zinc-blende aluminum phosphide (F-43m, No. 216), at a pressure of 2 GPa / GW (G₀W₀@LDA) / calculated Eg (direct) 4.204 eV [observed: AlP (F-43m) at ambient pressure: smallest direct gap 3.62 eV]
delafossite CuInO2 (R-3m) / GGA-PBEsol / calculated bandgap energy 0.4 eV
CsCl-type ruthenium aluminide / r²SCAN / phonon-limited basal-plane resistivity at 300 K 6.907 μΩ cm / ρc (phonon-limited, 300 K) 6.883 μΩ cm / electron-phonon interaction constant lambda 0.390 / mean free path le of conduction electrons at 300 K 8.742 nm [observed: resistivity 14.3 μΩ cm (polycrystal, 300 K, van der Pauw)]
ordered Hf0.5Ti0.5N (P4/mmm, No. 123) / PET-OMAD-S (machine-learned potential) / modulus of rigidity (Hill average) 158.7 GPa / VRH Young's modulus 399.2 GPa / frequency of the highest optical mode at Γ in the computed cell 582.8 cm⁻¹ / mixing enthalpy with respect to Fm-3m TiN and Fm-3m HfN 27.38 meV atom⁻¹ / Poisson's ratio from the Hill-averaged bulk and shear moduli 0.258 / aggregate compressional wave velocity VP 6.937 km s⁻¹